When monoclinic Y₂ZrZn₃ intermetallic (C2/m) is calculated with DFT-PBEsol, the volume is 20.3 Å³ per atom.
When tetragonal indium gallium aluminum antimonide (InGaAl₂Sb₄) (P4̄m2) (at 1 GPa) is calculated with DFT-PBEsol (remark: without LO-TO splitting), the ω_max(Γ) is 330 cm⁻¹.
When hexagonal rubidium zinc phosphide (RbZnP) (P6₃/mmc) is calculated with DFT-r2SCAN (remark: without LO-TO splitting), the ω_max(Γ) is 315 cm⁻¹.
When tetragonal Fe2B (I4/mcm) (at 4 GPa) is calculated with DFT-HSE06, the volume is 9.3 Å³ per atom. Measurements on Fe2B (I4/mcm) at ambient pressure find a volume of 9.24 Å³/atom (diffraction).
When tetragonal Ge₉Si (I4̄m2) is calculated with AM05, the volume is 22.5 Å³ per atom.
When tetragonal TaAuPtNi intermetallic (I4̄m2) is calculated with DFT-PBEsol, the θ_D from the mean sound velocity is 299.2 K.
When cubic hafnium germanide (HfGe) (Fm3̄m) is calculated with WC, the theoretical band gap is 0.00 eV. As measured, HfGe (Pnma) has a band gap of 0 eV (metallic, no gap).
We ran DFT-r2SCAN on rhombohedral potassium thallium iodide (KTlI₂) (R3m) and found that its m_h* (harmonic average over directions) is 1.282 m₀.
We ran HSE12s on ZrTiPSe2 (P2/m) and found that its density of states N(E) averaged over approximately E_F ± 0.4 eV is 0.300 states/eV per atom.
We ran HSE12 on cubic TiAuZn₂ intermetallic (F4̄3m) (on the lattice of TiPdZn2) and found that its density of states N(E) averaged over approximately E_F ± 0.2 eV is 0.343 states/eV per atom and its average Fermi velocity is 5.874 10⁵ m/s.
We ran DFT-PBEsol on W2IrRh (Cmmm) and found that its heat of formation is -0.25 eV/atom.
We ran r²SCAN+D3(BJ) on tetragonal GeNb₄Se₄Si₃ (I4̄2m) and found that its density of states N(E) averaged over approximately E_F ± 0.4 eV is 0.410 states/eV per atom.
When monoclinic bismuth selenide (Bi₂Se₃) (P2₁/m) is calculated with BLYP, the volume is 37.3 Å³ per atom. In experiments on Bi2Se3 (R-3m), the volume is 28.38 Å³/atom (diffraction).
When ScAgS2 (P-421m) is calculated with DFT-r2SCAN, the volume is 19.4 Å³ per atom.
When rhombohedral Cd₃SeTe₃Zn (R3m) is calculated with DFT-HSE06, the heat of formation is -0.60 eV/atom.
When TiRhCo2 (P4/mmm) is calculated with DFT-HSE06, the theoretical band gap is 0.00 eV.
When trigonal calcium magnesium copper arsenide (Ca₃Mg₂Cu₂As₄) (P3̄m1) (on the lattice of Sr3Mg2Cu2As4) is calculated with DFT-PBEsol, the lowest zone-center optical phonon frequency (negative if imaginary) is 52.05 cm⁻¹.
When wurtzite GaN (P63mc) (+2% biaxial strain in the (11-20) plane) is calculated with DFT (LDA), the volume is 11.5 Å³ per atom. Experiment gives unstrained GaN (P63mc) a volume of 11.52 Å³/atom (diffraction).
When rhombohedral Y₂RuCo₃ intermetallic (R3̄m) (on the lattice of Sc2RuCo3) is calculated with vdW-DF, the magnetic moment per atom is 0.26 μ_B/atom.
We ran DFT-HSE06 on hexagonal scandium indium sulfide (ScInS₂) (P6₃/mmc) and found that its theoretical band gap is 0.94 eV.
When rhombohedral magnesium mercury zinc sulfide (Mg₂Hg₂ZnS₅) (R3m) (-2.25% biaxial strain in the (11-20) plane, other dimensions held) is calculated with DFT-HSE06, the lowest zone-center optical phonon frequency (negative if imaginary) is 19.97 cm⁻¹.
We ran DFT-r2SCAN on rhombohedral BiHgSbSn (R3m) and found that its heat of formation is 0.12 eV/atom.
We ran DFT-PBEsol on MnCo2Al (Fm-3m) (+0.8% biaxial strain in the (001) plane) and found that its magnetic moment per atom is 1.00 μ_B/atom. Experimentally, unstrained MnCo2Al (Fm-3m) has a saturation moment per atom of 1.01 μB (bulk).
We ran DFT-r2SCAN on tetragonal rubidium cadmium phosphide (RbCdP) (P4/nmm) and found that its mass per unit volume is 4.572 g/cm3, its mean nearest-neighbour (NN) spacing is 2.980 angstrom, its unit-cell edge length a is 4.531 angstrom, its c is 8.099 angstrom and its mean Cd-site bond distance (CN = 4) is 2.738 angstrom.